Simulation summary

RbBiS2 (space group R-3m) by PET-MAD-S 1.6 (machine-learned potential) => volume 29.0 Å³ per atom
ZnGeN2 (space group R-3m, rhombohedral) by PBEsol+D3 => volume 9.3 Å³ per atom; vs experiment: ZnGeN2 (Pna21): volume = 11.40 Å³/atom (diffraction)
AgCd (space group Pm-3m), at 3 GPa by PBEsol => volume 17.6 Å³ per atom; vs experiment: AgCd (Pm-3m) at ambient pressure: volume = 18.46 Å³/atom (diffraction)
Pt5InP (space group P4/mmm, tetragonal) by optB88-vdW => volume 16.4 Å³ per atom
GaAs, uniaxial strain ∥ [110]: +1.2% by LDA => volume 22.3 Å³ per atom; vs experiment: unstrained GaAs (F-43m): volume = 22.59 Å³/atom (diffraction)
SrSi (space group Cmcm, orthorhombic) by SevenNet-0 (machine-learned potential) => volume 27.9 Å³ per atom; vs experiment: volume = 27.64 Å³/atom (diffraction)
CsNaS (space group P4/nmm, tetragonal) by PBEsol => volume 29.3 Å³ per atom; vs experiment: volume = 30.43 Å³/atom (diffraction)
YAuSn (space group P6_3mc, hexagonal) by PBE => volume 23.9 Å³ per atom; vs experiment: volume = 22.87 Å³/atom (diffraction)
Al2PAs (space group R-3m, rhombohedral) by PET-OMat-S (machine-learned potential) => volume 17.5 Å³ per atom
CsCl-type PdMg by PBEsol => volume 15.5 Å³ per atom; vs experiment: volume = 15.78 Å³/atom (diffraction)
GaAlP2 (space group P3m1, trigonal), +2% (0001) biaxial strain by rev-vdW-DF2 => volume 21.3 Å³ per atom
hcp Ag (space group P63/mmc), at 1.5 GPa by LDA => volume 15.8 Å³ per atom; vs experiment: Ag (P63/mmc) at ambient pressure: volume = 17.81 Å³/atom (diffraction)
Li8SeS3 (space group Pm-3m) by PBEsol => volume 15.7 Å³ per atom
layered alpha-LiAlO2 by PBEsol => volume 8.1 Å³ per atom; vs experiment: LiAlO2 (P41212): volume = 10.43 Å³/atom (345 K, diffraction)
ringwoodite (Mg2SiO4), 7.5 GPa by rigid-ion Morse (force field) => volume 9.3 Å³ per atom; vs experiment: Mg2SiO4 (Fd-3m) at ambient pressure: volume = 9.36 Å³/atom (diffraction)
TiWRuAl (space group F-43m, cubic) by PET-OMAD-S (machine-learned potential) => volume 14.8 Å³ per atom